Calculated properties

Crystal  Space group  System  Method  Remark  Result  experiment
ReW2O9  P-3m1, trigonal  [11-20] axis strained uniaxially by -3%  SCAN  -  volume 13 Å³ per atom  -
ordered PdGe0.5Si0.5  Pmn2_1, orthorhombic  -  PW91  -  density of states within about 0.2 eV of the Fermi level 0.245 states/eV per atom  -
Cs3Bi7Se12  Cm  +2% uniaxial strain along [100]  PET-OMat-S+D3(BJ) (machine-learned potential)  -  volume 33 Å³ per atom  unstrained Cs3Bi7Se12 (Cm): volume 33.29 Å³/atom (293 K, diffraction)
ScAlN2  P4/mmm  +2% biaxial strain in the (001) plane  GW (G0W0@PBE)  -  calculated smallest direct gap 1.832 eV  -
BaPbN2C2S2Cl2  Pm, monoclinic  -  SevenNet-l3i5 (machine-learned potential)  -  energy of formation -0.7 eV per atom  -
CuZn2InSe4  I-42m, tetragonal  under 1 GPa pressure  PET-MAD-S 1.6+D3(BJ) (machine-learned potential)  without LO-TO splitting  top optical phonon 227 cm⁻¹  -
beta-HgS  F-43m, cubic  -  PET-OMat-S (machine-learned potential)  -  shear modulus (Hill average) 17.30 GPa; Young's modulus (Hill average) 46.21 GPa; elastic constant C11 59.50 GPa; elastic constant C12 40.67 GPa; elastic constant C44 25.96 GPa; Poisson's ratio (Hill average) 0.336  C11 81.3 GPa (cubic), C12 62.2 GPa (cubic), C44 26.4 GPa (β, 300 K)
In2Al4Sb3As3  Cm, monoclinic  -  r²SCAN  -  volume 28 Å³ per atom  -